Computed values

Formula & Symmetry & System & Method & Remark & Result & measured \\
\hline
YTi4Cu3O12 & Im-3 & +0.8% uniaxial strain along [111] & DFT (PBE) & - & DOS within ~0.4 eV of E$_F$ 0.199 states/eV per atom; largest local spin magnetic moment μ$_{spin}$ 0.425 Bohr magnetons; elastic strain energy 0.452 meV per atom; applied uniaxial stress (σ > 0 for tension) 1.916 GPa & - \\
tetragonal Zr$_2$AsN$_2$ & I4/mmm, No. 139 & at 2 GPa & PET-OMat-S (machine-learned potential) & without LO-TO splitting & highest optical phonon frequency at Γ 697 cm^-1 & - \\
Ga3Al3As5Sb & Cm & +1% biaxial strain in the (001) plane & GFN1-xTB (tight binding) & - & elastic strain energy 1.695 meV per atom; mean in-plane normal stress in the tension-positive convention 1.125 GPa & - \\
monoclinic Nb$_3$Hf & P2/m, No. 10 & - & DFT (r2SCAN) & doubtful & ⟨v$_F$⟩ 3.734 10⁵ m/s & - \\
ferroelectric TaLiO$_3$ & R3c, No. 161 & -2.4% biaxial strain in the (11-20) plane & DFT (PBEsol) & - & V/N 10.1 Å^3/atom & unstrained TaLiO3 (R3c): volume 10.57 Å³/atom (293 K, diffraction) \\
hexagonal AlB$_5$N$_6$ & P$\bar{6}$2m, No. 189 & +3% uniaxial strain along [1-100] & rev-vdW-DF2 & doubtful & hole conductivity effective mass (directional harmonic mean) 1.092 m_e & - \\
LiFeF4 & P21/c & - & DFT (r2SCAN) & - & magnetic moment per atom 0.00 μB/atom & - \\
nevskite (BiSe) & - & -1.6% biaxial strain in the (0001) plane & GFN1-xTB (tight binding) & - & elastic strain energy 3.201 meV per atom; mean in-plane normal stress in the tension-positive convention -1.191 GPa & - \\